columbite titania; PBE; atomic volume 10 Å3/atom [experimental value: TiO2 (P42/mnm): volume = 10.40 Å³/atom (diffraction)]
Al<sub>6</sub>P<sub>2</sub>As<sub>3</sub>Sb [Cm, no. 8]; PBEsol; atomic volume 23 Å3/atom
Mn<sub>5</sub>MgS<sub>3</sub>Se<sub>3</sub> [P3m1, no. 156], -3% equibiaxial strain in (10-10); MACE-MPA-0 (machine-learned potential); atomic volume 24 Å3/atom
CsCl-type RuTi, +1.6% equibiaxial strain in (110); PBE; atomic volume 15 Å3/atom [experimental value: unstrained RuTi (Pm-3m): volume = 14.47 Å³/atom (diffraction)]
MoRu2Ir2Al4 [P3m1]; PBEsol; atomic volume 17 Å3/atom
ScYTe<sub>2</sub> [R-3m, no. 166]; PBEsol; atomic volume 26 Å3/atom
Ba2ScNbO6 [Pmm2]; PBE; atomic volume 14 Å3/atom
Ge<sub>2</sub>SbGaS<sub>5</sub> [P3m1, no. 156]; rev-vdW-DF2; atomic volume 21 Å3/atom
4H-germanium, +0.75% equibiaxial strain in (0001); Tersoff (force field); atomic volume 23 Å3/atom [experimental value: unstrained Ge (Fd-3m): volume = 22.64 Å³/atom (298 K, diffraction)]
K2TaSbO6 [P4/mmm]; MACE-MPA-0 (machine-learned potential); atomic volume 13 Å3/atom
TiFeBiPbO<sub>6</sub> [Imm2, no. 44]; r²SCAN; atomic volume 13 Å3/atom
MoTiSe<sub>4</sub> [P-3m1, no. 164]; rev-vdW-DF2; atomic volume 21 Å3/atom
stannite HgCu<sub>2</sub>SiTe<sub>4</sub> [I-42m, no. 121]; r2SCAN+D3(BJ); atomic volume 27 Å3/atom
In<sub>4</sub>Te<sub>2</sub>SeS [P3m1, no. 156], ordered P3m1 structure with 25% unlike-atom pairs; MACE-MPA-0+D3(BJ) (machine-learned potential); atomic volume 32 Å3/atom
TaZnLaSrO<sub>6</sub> [F-43m, no. 216]; PBEsol+U; atomic volume 13 Å3/atom
Mo [Im-3m]; rev-vdW-DF2; atomic volume 16 Å3/atom [experimental value: volume = 15.58 Å³/atom (diffraction)]
W<sub>3</sub>NbC<sub>2</sub>N<sub>2</sub> [Pmm2, no. 25], +1% equibiaxial strain in (001); PBEsol; atomic volume 11 Å3/atom
spinel cadmium orthostannate; PBE; atomic volume 14 Å3/atom [experimental value: Cd2SnO4 (Pbam): volume = 12.51 Å³/atom (diffraction)]
zinc-blende boron phosphide [F-43m, no. 216]; PBE; atomic volume 12 Å3/atom [experimental value: volume = 11.77 Å³/atom (diffraction)]
CsYSn2O6 [I-42m]; PBEsol; atomic volume 13 Å3/atom
Fe2CoPd2Ni3 [C2/m]; PBEsol; atomic volume 12 Å3/atom
CuAu-ordered GaInSb<sub>2</sub>, under uniaxial strain of +1.2% in the [100] direction; PBE; atomic volume 34 Å3/atom
AlGaN<sub>2</sub> [P3m1, no. 156], +1.5% equibiaxial strain in (0001); PBEsol; atomic volume 11 Å3/atom
Ga<sub>4</sub>O<sub>4</sub>TeSe [Cmmm, no. 65]; PBEsol; atomic volume 14 Å3/atom